DFT results

Measurements on C23H11F5O2S2 (P-1) at ambient pressure find a volume of 11.21 Å³/atom (293 K, diffraction). Calculations on C23H11F5O2S2 in P-1 (at 0.5 GPa) with r²SCAN+D3(BJ) yield a volume per atom of 10.2 Å³/atom.
With DFT-PBEsol, we obtain for tetragonal AuIn3N4Sr4 in I4mm (-0.75% (001) biaxial strain) a volume per atom of 19.3 Å³/atom.
With PET-MAD-S 1.6 (machine-learned potential), we obtain for tungsten pentoxide (W$_{2}$O$_{5}$) in C2/c ((001) in-plane biaxial strain of -2%) a volume per atom of 11.5 Å³/atom.
With DFT-PBEsol, we obtain for Ba$_{2}$SnTe$_{3}$ (barium tin telluride) in P-3m1 a volume per atom of 38.4 Å³/atom.
With MACE-MPA-0 (machine-learned potential), we obtain for Cd5STe4 in R-3m a volume per atom of 27.3 Å³/atom.
Calculations on the Y-Zn-Pb compound YZnPb in P6$_{3}$/mmc ((11-20) in-plane biaxial strain of -1.5%) with r²SCAN+rVV10+SOC yield a volume per atom of 23.1 Å³/atom.
Experiment gives unstrained TiO2 (Pnma) a volume of 11.43 Å³/atom (diffraction). Calculations on ramsdellite titanium dioxide (+3% axial strain in the [010] direction) with DFT (r2SCAN) yield a volume per atom of 11.5 Å³/atom.
Calculations on Mn3Pt2PdNi6 in Pmm2 with SevenNet-l3i5 (machine-learned potential) yield a volume per atom of 12.6 Å³/atom.